Calculated properties

formula, space group, functional, volume [Å³ per atom], measured
Th₂RuPt₃Si₄, "P4̄m2, No. 115", r2SCAN, 17.6, -
Pr₈C₈Cl₅, "P2₁/c, No. 14", r2SCAN, 20.7, -
YAuSnS₃, "Pnma, No. 62", r2SCAN, 24.5, -
Cs2UI4Br2, P-1, r²SCAN+U, 45.5, -
YbAlB4, Cmmm, r2SCAN, 9.9, "YbAlB4 (Pbam): volume = 9.93 Å³/atom (298 K, diffraction)"
NiI₃, "C2/m, No. 12", r²SCAN+U+rVV10, 31.7, -
ordered Rb₀.₅K₀.₅BaBr₃, "R3, No. 146", r²SCAN+rVV10, 42.5, -
FeZn8, Immm, r2SCAN, 13.9, -
CmTc₂O₈, "P3̄m1, No. 164", r²SCAN+rVV10, 15.2, -
Ti₆NbIn₃, "P2₁/m, No. 11", r2SCAN, 18.5, -
Sr₂PtSn₃, "Fmmm, No. 69", r2SCAN, 30.0, -
La3NpO4Cl4, P4mm, r²SCAN+U, 19.4, -